First-principles data

At the evGW@r²SCAN level, SnGe<sub>6</sub>Si [#82] shows a computed widest gap near the Fermi level of 0.804 eV and a computed gap between filled and empty levels of 0.804 eV. At the DFT-PBEsol level, a neutral missing Se atom (v<sub>Se</sub>) (next to 1 Sn and 2 Ti) in a sheet of zirconium titanium tin selenide (ZrTi<sub>2</sub>Sn<sub>2</sub>Se<sub>10</sub>) (30-atom cell) (remark: doubtful: the moment doesn't fit the electron count, so bands are partly filled on this k-mesh) shows a computed widest gap near the Fermi level of 0.208 eV and a computed gap between filled and empty levels of 0.000 eV. As measured, undoped Te2Br (phase not stated) has an optical gap of 0.6 eV (powder, diffuse reflectance). At the HSE06+D3(BJ) level, P at the Te position (P<sub>Te</sub>) (site 1 of 4) in ditellurium bromide [#62] (1 in 32) shows a computed widest gap near the Fermi level of 0.223 eV and a computed gap between filled and empty levels of 0.000 eV. According to HSE06+D3(BJ), Mg<sub>2</sub>TeCl<sub>2</sub> [#166] has a computed widest gap near the Fermi level of 2.037 eV and a computed gap between filled and empty levels of 2.037 eV. According to hybrid DFT (HSE06), N substituting for O (site 2 of 5) in Y2VO5 [C2/c] (1 in 20) has a computed widest gap near the Fermi level of 2.762 eV, a computed gap between filled and empty levels of 2.762 eV, a net spin moment of the cell of 3 μB and a largest spin moment on one atom of 0.772 μB. At the r²SCAN+rVV10 level, a neutral Se-on-S antisite defect (Se<sub>S</sub>) in BaAg<sub>2</sub>GeSSe<sub>3</sub> [#1] (32-atom cell) shows a computed widest gap near the Fermi level of 0.578 eV and a computed gap between filled and empty levels of 0.578 eV. According to hybrid DFT (HSE06), a neutral missing Sr atom (v<sub>Sr</sub>) in strontium nickel platinum oxide (Sr<sub>3</sub>NiPtO<sub>6</sub>) [#167] (44-atom cell) (remark: doubtful) has a computed widest gap near the Fermi level of 1.240 eV. At the hybrid DFT (HSE06) level, TlHSnF<sub>6</sub> [#1] shows a computed widest gap near the Fermi level of 5.261 eV and a computed gap between filled and empty levels of 5.261 eV. At the hybrid DFT (HSE06) level, indium zirconium fluoride (In<sub>2</sub>ZrF<sub>6</sub>) [#12] (remark: doubtful: it relaxed to a cell whose proportions differ from the given one's by over 8%) shows a computed widest gap near the Fermi level of 3.978 eV and a computed gap between filled and empty levels of 3.978 eV. According to hybrid DFT (HSE06), a sheet of Pt3NiO8 has a computed widest gap near the Fermi level of 2.341 eV and a computed gap between filled and empty levels of 2.341 eV. At the hybrid DFT (HSE06) level, a neutral missing Al atom (v<sub>Al</sub>) (next to 2 As and 2 Sb) in Ga<sub>3</sub>Al<sub>3</sub>As<sub>2</sub>Sb<sub>4</sub> [#25] (24-atom cell) shows a computed widest gap near the Fermi level of 0.299 eV and a computed gap between filled and empty levels of 0.000 eV. At the hybrid DFT (HSE06) level, double perovskite MgLa<sub>2</sub>GeO<sub>6</sub> shows a computed widest gap near the Fermi level of 6.200 eV and a computed gap between filled and empty levels of 6.200 eV. Experiment gives undoped CuCNS (beta, hexagonal (rhombohedral), R3m) a band gap of 3.6 eV (powder, UV-visible absorption). At the hybrid DFT (HSE06) level, B at the C position (B<sub>C</sub>) in 3R beta-CuCNS [#160] (1 in 13) shows a computed widest gap near the Fermi level of 2.830 eV and a largest spin moment on one atom of 0.238 μB. According to HSEsol, Te at the Cl position (Te<sub>Cl</sub>) (2-fold site) in Cd<sub>3</sub>AsCl<sub>2</sub>Br [#6] (1 in 8) has a computed widest gap near the Fermi level of 0.867 eV, a computed gap between filled and empty levels of 0.654 eV, a net spin moment of the cell of 1 μB and a largest spin moment on one atom of 0.637 μB. At the AK13 level, Zn<sub>6</sub>S<sub>3</sub>Se<sub>2</sub>Te [#21] shows a computed widest gap near the Fermi level of 2.812 eV and a computed gap between filled and empty levels of 2.812 eV. At the DFT-PBEsol level, MgLaNO [#26] shows a computed widest gap near the Fermi level of 0.922 eV and a computed gap between filled and empty levels of 0.922 eV.